According to r2SCANh, MgBe8Cd7Ge16P32 in I-4 has a calculated band gap with spin-orbit coupling of 1.77 eV, a density of 3.99 g/cm³ and an energy above competing phases of 46 meV/atom. According to GGA-PBEsol, orthorhombic Ti2CaO4 in #63 has a magnetic moment of 0.00 μB/atom. According to RPBE, CsCl-type CoFe(211) has a work function of 4.11 eV. According to r²SCAN, rhombohedral VMg4O5 in #166 has a density of 4.04 g/cm³, an energy above competing phases of 7 meV/atom and a cohesive energy of 5.40 eV/atom. According to r²SCAN, orthorhombic HfSc2N in #71 has a volume of 18.1 Å³/atom. At the RPA, on RPBE's structures level, the (001) surface of Hf2TiN3 in I4/mmm shows an adsorption energy of CO in the RPA of -0.36 eV. At the r²SCAN level, orthorhombic TiY2N in #71 shows a magnetic moment of 0.00 μB/atom. According to r2SCAN+rVV10, Ag2Ga2Se3S in C2 has a bulk modulus of 53 GPa. According to r2SCAN+rVV10, triclinic HoAu3N20O56(1-10) in #2 (remark: perhaps lowered by a distortion) has a surface energy of 0.24 J/m2. At the r²SCAN level, orthorhombic GaCo4Mn3 in #44 shows a shear modulus of 80 GPa and a Young's modulus of 201 GPa. According to r2SCAN+rVV10, monoclinic Hf5O2(001) in #15 has a surface energy of 2.52 J/m2. According to r²SCAN, trigonal Ru16SrBa7O48 in #162 has a shear modulus of 38 GPa and a Young's modulus of 101 GPa. According to r²SCAN, tetragonal Al4PtOs3(104) in #123 has a work function of 4.96 eV. At the r²SCAN level, orthorhombic Gd2RbSe6 in #71 shows a shear modulus of 13 GPa and a Young's modulus of 35 GPa. According to r²SCAN, V_O (q = 0) in monoclinic Ti11Li7O24 in #12 has a change of the net moment by a vacancy of 0.72 μB. At the r²SCAN level, rhombohedral Cr3N2(20-25) in #167 shows a work function of 3.76 eV. At the GGA-PBEsol level, rhombohedral SnAu5 in #155 shows a bulk modulus of 146 GPa. According to a hydrogen-like model (on r2SCAN+rVV10's band mass), Cl on O's site in LaBiOSe2 in P4/nmm (remark: a hydrogen-like estimate) has a defect's donor level by HSE06, below the conduction-band bottom of 0.00 eV and a defect's deepest level by HSE06, from the nearer band edge of 0.00 eV. According to r2SCAN+rVV10, orthorhombic AsTe5 in #65 has an elongation of the equilibrium shape of 1.02, a flatness of the equilibrium shape of 1.011, a mean surface energy of the equilibrium shape of 0.29 J/m², a formation energy of a 5 nm particle of 0.150 eV per atom and a sphericity of the equilibrium shape of 0.94. At the r2SCAN+rVV10 level, tetragonal AgNaF4 in #140 shows a formation energy of -1.91 eV/atom. At the the study of adsorption in HSE06+D4 (starting from r2SCAN's structures) level, the (10-11) surface of AlB2-type TiB2 in P6/mmm shows an adsorption energy of O by HSE06+D4 of -2.18 eV. At the r2SCAN+rVV10 level, γ-trititanium pentaoxide(001) in #15 shows a surface energy of 1.56 J/m2. At the r2SCAN+rVV10 level, tetragonal GaIn2P3 in #119 shows a shear modulus of 39 GPa and a Young's modulus of 101 GPa. According to r²SCAN, tetragonal Ta2Ge(101) in #140 has a surface energy of 2.20 J/m2. According to r²SCAN, hexagonal Sn3Zr5O(0001) in #193 has a surface energy of 1.40 J/m2. At the r²SCAN level, orthorhombic Sn4Ag4Nd3(121) in #71 shows a surface energy of 0.95 J/m2. According to G0W0 from r2SCAN, triclinic monopotassium phosphate in #2 has a calculated band gap by G0W0 of 9.10 eV. In the lab, KH2PO4 (tetragonal paraelectric, I-42d) shows a band gap of 7.6 eV. At the HSE level, orthorhombic InSm3S6 in #36 (remark: 4f levels left out) shows a calculated band gap of 3.01 eV. According to r2SCAN+rVV10, orthorhombic WThGe2(210) in #62 has a surface energy of 1.36 J/m2. At the r2SCAN+rVV10 level, monoclinic Cd2CaTe3(33-1) in #9 shows a surface energy of 0.38 J/m2. At the the study of a defect (r2SCAN, against HSE06's band edges, with one trapped carrier's self-interaction removed) level, Rb_Cd in tetragonal CdMgSi2As4 in #82 shows a defect's formation energy in mid-gap, under the growth that favours it of 2.63 eV and a defect's formation energy in mid-gap on its cheapest site, under the growth that favours it of 2.63 eV. According to TDDFT on the F centre (PBE0, in an embedded cluster), BeTe in F-43m has a mean energy of the F centre's absorption band by TDDFT of 2.00 eV, a photon energy of the lowest part of the F centre's band by TDDFT of 2.00 eV and a splitting of the F centre's band by TDDFT of 0.00 eV.